At the HSE06 level, α-quartz SiO2 in P3221 (+2% biaxial strain in the (0001) plane) shows a calculated lowest direct bandgap of 7.703 eV. As measured, unstrained SiO2 (P42/mnm) has an optical gap of 8.75 eV (single crystal, 290 K, optical absorption threshold).

At the revPBE+D3(BJ) level, InAlO3 in R32 (under biaxial strain of +1% in the (0001) plane, other dimensions fixed) shows a calculated lowest direct bandgap of 2.468 eV.